Calculated properties

## ScOs2Ge2 (space group I4/mmm)
MACE-MPA-0 (machine-learned potential) results
volume: 17 A^3/atom

## hafnon (HfSiO<sub>4</sub>), -1% uniaxial strain along [001]
r2SCAN results
volume: 11 A^3/atom
expt.: unstrained HfSiO4 (I41/amd): volume = 10.73 Å³/atom (diffraction)

## AgNiCo<sub>3</sub>Nb (space group R3m)
MACE-MPA-0 (machine-learned potential) results
volume: 13 A^3/atom

## CO2 (space group P42/mnm), at 2 GPa
vdW-DF3-opt1 results
volume: 12 A^3/atom
expt.: CO2 (Pa-3) at ambient pressure: volume = 14.82 Å³/atom (150 K, diffraction)

## Hf4Ir (space group Ibam)
PET-OMat-S (machine-learned potential) results
volume: 21 A^3/atom

## In<sub>2</sub>Sc<sub>2</sub>SbTe<sub>3</sub> (space group Imm2)
PET-OMat-S (machine-learned potential) results
volume: 30 A^3/atom

## TiPdGe (space group P-62m), +0.8% uniaxial strain along [0001]
HSE12s results
volume: 15 A^3/atom
expt.: unstrained TiPdGe (P-62m): volume = 15.52 Å³/atom (293 K, diffraction)

## Pt<sub>2</sub>HfS<sub>2</sub>Se<sub>4</sub> (space group P3m1), at 0.5 GPa
r2SCAN+D3(BJ) results
volume: 21 A^3/atom

## NiFeLa<sub>2</sub>O<sub>6</sub> (space group R-3)
PET-OMat-S (machine-learned potential) results
volume: 12 A^3/atom

## CuCr<sub>3</sub> (space group Cmmm)
SevenNet-0 (machine-learned potential) results
volume: 12 A^3/atom

## Pd<sub>8</sub>PtMg<sub>3</sub> (space group R-3m)
HSE06 results
volume: 17 A^3/atom

## Ca3Ta2O3Se4 (space group P63)
HSE06 results
volume: 20 A^3/atom

## VSTe (space group I212121)
r2SCAN results
volume: 29 A^3/atom

## LiNbO3-type PbZnO<sub>3</sub>
CHGNet 0.3.0 (machine-learned potential) results
volume: 13 A^3/atom

## CoMo<sub>5</sub>Ti<sub>2</sub> (space group Pmmm), +3% uniaxial strain along [100]
EAM (force field) results
volume: 16 A^3/atom

## Pt<sub>7</sub>Ti (space group I4/mmm)
GFN1-xTB (tight binding) results
volume: 17 A^3/atom

## ordered SnHg<sub>0.5</sub>Zn<sub>0.5</sub>S<sub>2</sub> (space group Cm)
PBEsol results
volume: 24 A^3/atom

## Co<sub>3</sub>CrTe<sub>4</sub> (space group P-43m)
r2SCAN results
remark: doubtful
volume: 24 A^3/atom

## Ti4Fe2IrRh (space group P4/mmm)
PBEsol results
volume: 14 A^3/atom

## ordered Cr<sub>2</sub>Al<sub>0.5</sub>Ga<sub>0.5</sub> (space group P4/nmm)
r2SCAN results
remark: doubtful: the cells may be in different spin or electronic states, so their differences needn't come from the stated change
volume: 12 A^3/atom

## TaNb3Mo3Al (space group R3)
r2SCAN results
volume: 17 A^3/atom

## CdIn4P4S (space group R3m), +2% biaxial strain in the (0001) plane
PET-OMat-S (machine-learned potential) results
volume: 27 A^3/atom

## CrMo<sub>2</sub>WC<sub>4</sub> (space group Pmm2), Pmm2 order with 22% unlike pairs
SevenNet-l3i5 (machine-learned potential) results
volume: 10 A^3/atom

## ordered MgZr<sub>0.5</sub>Ti<sub>0.5</sub>Pd<sub>2</sub>Bi<sub>2</sub> (space group I-4)
SevenNet-l3i5 (machine-learned potential) results
volume: 23 A^3/atom

## ordered V<sub>6</sub>MoSi<sub>0.5</sub>Ge<sub>0.5</sub> (space group Fm-3)
r2SCAN results
volume: 14 A^3/atom

## Ga<sub>4</sub>Ir<sub>3</sub>Co (space group Im-3m)
PET-OMat-S (machine-learned potential) results
volume: 14 A^3/atom

## ordered In<sub>0.5</sub>Ga<sub>0.5</sub>Te<sub>0.5</sub>S<sub>0.5</sub> (space group Cm), Cm order with 50% unlike pairs
r2SCAN+D3(BJ) results
volume: 28 A^3/atom

## Ag2ZnSnS4 (space group Ama2)
SevenNet-l3i5 (machine-learned potential) results
volume: 24 A^3/atom

## ThLi<sub>2</sub>N<sub>2</sub> (space group P-3m1)
r2SCAN-L results
volume: 13 A^3/atom
expt.: ThLi2N2 (P-3): volume = 13.11 Å³/atom (diffraction)

## C14H4Se12 (space group P-1)
rVV10 results
volume: 17 A^3/atom

## CoPt<sub>2</sub>TiGe<sub>2</sub> (space group P-6m2), at 3 GPa
r2SCAN results
remark: doubtful
volume: 14 A^3/atom

## RhMgF<sub>6</sub> (space group P3)
PBEsol results
volume: 13 A^3/atom